Simulation summary

Calculations on Zn2CdMg2Se5 in No. 119 (uniaxial [100] strain of +3.6%, laterally clamped) with DFT-r2SCAN yield a hole eff. mass (directional harmonic avg.) of 0.410 m₀, an E_strain of 8.480 meV atom⁻¹ and a uniaxial stress (+ tensile, − compressive) of 3.027 GPa.

Calculations on AlB2-type TaB2 in No. 191 with r2SCAN+rVV10 yield a volume of 9.1 Å3/atom. In the lab, TaB2 (P6/mmm) shows a volume of 8.90 Å³/atom (diffraction).

Calculations on Nb6FeBi2 in P-62m (-1.5% biaxial strain in the (11-20) plane) with DFT-HSE06 yield a density of states N(E) averaged over approximately E_F ± 0.2 eV of 0.552 states/eV per atom.

Calculations on Al3In4As4P3 in No. 160 with DFT-PBEsol yield an electron effective mass m* of 0.05 m₀.

Calculations on Li3MgRh4Zn4 in Cm with PET-OMat-S (machine-learned potential) yield a volume of 13.9 Å3/atom.

Calculations on AgNiPt4 in No. 123 (ferromagnetic configuration) with DFT-PBEsol yield an E_f of -0.02 eV atom⁻¹.

Calculations on NiAuS2 in No. 13 with DFT (LDA) yield a density of states N(E) averaged over approximately E_F ± 0.2 eV of 0.546 states/eV per atom.

Calculations on HfH2S2 in No. 12 with rev-vdW-DF2 yield a volume of 19.2 Å3/atom.

With DFT-HSE06, we obtain for InIr7 in No. 225 (remark: doubtful: it includes the strain energy of another functional's geometry) an E_f of -0.01 eV atom⁻¹.

With DFT-r2SCAN, we obtain for β-Ni4Mo (+0.75% uniaxial strain parallel to [110]) a calculated E_gap of 0.00 eV. Measurements on unstrained Ni4Mo (I4/m) find a band gap of 0 eV (metallic, no gap).

Calculations on Mo3Cr4 in No. 12 with DFT-PBEsol (remark: doubtful: two programs disagree under PBEsol) yield an extinction coefficient κ (λ = 589 nm) of 4.318 and an extinction coefficient κ (λ = 193 nm) of 2.663.

Calculations on ordered V3Te0.5Se0.5 in No. 143 (under 12 GPa pressure) with DFT-PBEsol yield a density of states N(E) averaged over approximately E_F ± 0.4 eV of 0.577 states/eV per atom.

Calculations on Co2PtGe2 in No. 127 with DFT-r2SCAN yield a volume of 12.8 Å3/atom.

With r2SCAN+D4, we obtain for C15H7Cl2N4O2 in No. 14 (remark: doubtful: the cell isn't fully relaxed) a volume of 11.4 Å3/atom. In experiments on C15H7Cl2N4O2 (P21/c), the volume is 11.85 Å³/atom (293 K, diffraction).

Calculations on CuAg3S2 in No. 88 (under biaxial strain of -1.6% in the (001) plane) with DD-r2SCANH yield a calculated E_gap of 1.79 eV. Measurements on unstrained CuAg3S2 (jalpaite, I41/amd) find an optical gap of 1.05 eV (optical reflectance).

With SevenNet-0 (machine-learned potential), we obtain for Li3PO4 in No. 121 a bulk modulus K of 68 GPa.